Bi2Se3 (R-3m): calculated and measured properties

Lattice thermal conductivity at 300 K
- calculated, Boltzmann equation in PET-MAD, on a structure that the potential relaxed and DFT didn't, by the Boltzmann equation in a learned potential: 1.85 W/(m K)
- expt.: 2.4 W/(m K) (thermal conductivity, 298 K)
- expt.: 1.34 W/(m K) (thermal conductivity, 300 K)